With HSE06, we obtain for trigonal CuAlP2Se6 (space group P-31c) a computed E_g^dir of 1.90 eV.
Calculations on rhombohedral CaLa2Te4 (space group R-3m) with PBE yield an E_form of -1.53 eV atom⁻¹.
Calculations on RbCu3O4 (space group P4/mmm) with r2SCAN+rVV10 yield an average volume per atom of 15.4 Å^3/atom.
With r2SCAN+U fit to orders, we obtain for rhombohedral LaMoO3 (space group R-3c) (transition: Néel) a Weiss constant from a fit to ordered spin states of -428 K, a magnon band width W_mag (fit to spin configurations) of 72 meV and a spin-wave velocity (total-energy mapping) of 25.6 km s⁻¹.
With r2SCAN, we obtain for cubic TiFeRh2 (space group Fm-3m) a calculated density of 9.22 g/cm3, a cohesive energy (E_coh) of 5.59 eV atom⁻¹ and a Fermi-level density of states of 1.051 per eV per atom.
Calculations on Sc2OsGa (space group P4/mmm) with r2SCAN yield a net spin moment of 0.00 μ_B/atom.
Calculations on monoclinic ordered TiSe0.5S2.5 (space group Pm) with HSE06 yield a computed VBM–CBM gap of 1.09 eV.
With r2SCAN, we obtain for rhombohedral Ba2YBiO6 (space group R-3) a net spin moment of 0.00 μ_B/atom.
Experimentally, BaHf(BO3)2 (R3c) has a volume of 13.00 Å³/atom (295 K, diffraction). With PBE, we obtain for rhombohedral BaHf(BO3)2 (space group R-3m) an average volume per atom of 13.4 Å^3/atom.
With r2SCAN+rVV10, we obtain for cubic Ge2H2O3 (space group Fd-3m) an E_form of -1.11 eV atom⁻¹.
With r2SCAN, we obtain for tetragonal Rb2FeF4 (space group I4/mmm) a net spin moment of 0.00 μ_B/atom.
With PBE, we obtain for trigonal TlTaCl6 (space group P-3m1) a calculated density of 2.46 g/cm3, a formation energy with respect to competing phases of 29 meV atom⁻¹ and a cohesive energy (E_coh) of 3.67 eV atom⁻¹.
Calculations on cubic Cs2TiI6 with r2SCAN+rVV10 yield an average volume per atom of 41.4 Å^3/atom.
Calculations on orthorhombic CsBaBr3 (space group Pnma) with HSE06 yield a computed VBM–CBM gap of 5.56 eV.
When IrPS (pyrite type) is measured, the density is 9.4 g/cm³ (298 K, X-ray density). With r2SCAN+rVV10, we obtain for orthorhombic IrPS (space group Pca21) a calculated density of 9.37 g/cm3, a formation energy with respect to competing phases of -220 meV atom⁻¹ and a cohesive energy (E_coh) of 5.64 eV atom⁻¹.
Calculations on Sc3ZnN (space group Pm-3m) with r2SCAN yield a bulk elastic modulus of 114 GPa.
With PBE, we obtain for monoclinic SrSiB2O6 (space group Cc) a net spin moment of 0.00 μ_B/atom.
With r2SCAN+rVV10, we obtain for monoclinic KBiPt2O6 (space group C2/m) an E_form of -0.90 eV atom⁻¹.
With r2SCAN, we obtain for monoclinic CaVMoO6 (space group Cm) a maximum magnetic moment on an individual atom of 0.47 μ_B and a magnetization of 0.10 T.
Calculations on YHf2NbO8 (space group Cm) with r2SCAN yield an average volume per atom of 11.7 Å^3/atom.
With LDA, we obtain for Ba2Hg2O3I2 (space group P-1) a calculated density of 7.13 g/cm3.
With r2SCAN+rVV10, we obtain for rhombohedral Bi5As3Te3 (space group R3m) a calculated density of 8.22 g/cm3, a formation energy with respect to competing phases of 29 meV atom⁻¹ and a cohesive energy (E_coh) of 2.79 eV atom⁻¹.
Calculations on orthorhombic ScFe6Ga6 (space group Immm) with PBE yield a net spin moment of 0.83 μ_B/atom.
Calculations on tetragonal V5Ni4P4 (space group I4/m) with PBE yield an average volume per atom of 11.9 Å^3/atom.